## In2PAs [P3m1, No. 156], ordered P3m1 structure with 12% unlike-atom pairs
WC results
remark: doubtful: it includes the strain energy of another functional's geometry
energy per atom referenced to the P3m1-ordered phase with 25% unlike pairs: -0.188 meV per atom

## antifluorite SnMg2
r²SCAN+rVV10 results
G_Hill: 35.55 GPa
modulus of elasticity (Hill average): 85.32 GPa
elastic stiffness c11: 87.94 GPa
elastic stiffness c12: 27.08 GPa
elastic stiffness c44: 39.45 GPa
Poisson's ratio from the Hill-averaged bulk and shear moduli: 0.200
experiment: shear modulus = 34.2 GPa (single crystal, isotropic average of measured single-crystal elastic constants), C11 = 82.4 GPa (sound velocities), C12 = 20.8 GPa (300 K), C44 = 36.6 GPa (sound velocities)

## ScP2S4I [P4/mmm], at 6 GPa
r2SCAN meta-GGA results
unit cell dimension a: 4.378 Å
length of lattice vector c: 9.299 Å
mass density: 3.374 g/cm^3
mean nearest-neighbour (NN) spacing: 2.344 Å
minimum distance from S to its nearest neighbors: 2.247 Å
longest center-to-vertex distance in the S coordination polyhedron: 2.247 Å

## MnCuSb [I-4m2, No. 119], uniaxial strain ∥ [001]: -1%
DFT (PBEsol) results
unit cell dimension a: 4.259 Å
length of lattice vector c: 5.879 Å
mass density: 7.483 g/cm^3
mean nearest-neighbour (NN) spacing: 2.587 Å
minimum distance from Sb to its nearest neighbors: 2.587 Å
longest center-to-vertex distance in the Sb coordination polyhedron: 2.587 Å

## CaCdNi4O8 [F-43m]
DFT (PBE) results
DOS near EF (about ±0.4 eV): 0.492 states/eV per atom
spin polarization near the Fermi level: 82.57 %
maximum spin magnetic moment on a single atom: 0.744 Bohr magnetons

## Ga3CdZn2Sc3O12 [Cm, No. 8], uniaxial strain ∥ [010]: -1%
PET-OMAD-S (machine-learned potential) results
cell volume per atom: 11.5 Å3/atom

## sapphire (Al2O3), 15 GPa
GW (G0W0@PBE) results
theoretical Eg (direct): 9.616 eV
experiment: Al2O3 (hR10, R-3c) at ambient pressure: band gap = 8.7 eV (ceramic, >99% purity)

## hcp Cu, (0001)-plane biaxial strain: +1.6%
SevenNet-0 (machine-learned potential) results
min. optical phonon freq. at Γ (imag. as negative): 107.2 cm^-1

## W2NbCN2 [P-6m2, No. 187]
DFT (PBEsol) results
DOS near EF (about ±0.2 eV): 0.288 states/eV per atom

## Nb5TaN6 [Cm, No. 8]
PW91 results
theoretical Eg (direct): 0.652 eV

## TaNb2N3 [Amm2]
DFT-LDA results
remark: doubtful: it includes the strain energy of another functional's geometry
enthalpy of formation: -1.53 eV atom⁻¹

## AlRu3YSi [P63/mmc, No. 194]
PW91 results
remark: doubtful: it includes the strain energy of another functional's geometry
enthalpy of formation: -0.51 eV atom⁻¹

## Fe7Mn6Mo4C5 [Cm, No. 8]
DFT (PBE) results
net spin moment: 0.04 Bohr magnetons per atom

## Cr2TeO6 [P42/mnm]
LDA+U results
remark: not the ground state
net spin moment: 0.67 Bohr magnetons per atom

## ZrO2 [P42/nmc, No. 137], 2.5 GPa
PBE+SOC results
theoretical Eg (direct): 4.194 eV
experiment: ZrO2 (tetragonal, P42/nmc): smallest direct gap = 5.87 eV (film, nanostructure, 5 nm layers in Al2O3 nanolaminate, Al2O3 absorption subtracted, optical transmission and reflection)

## TiZrBa2O6 [P4mm, No. 99], (110)-plane biaxial strain: -1%
rigid-ion Morse (force field) results
remark: doubtful
min. optical phonon freq. at Γ (imag. as negative): 108.2 cm^-1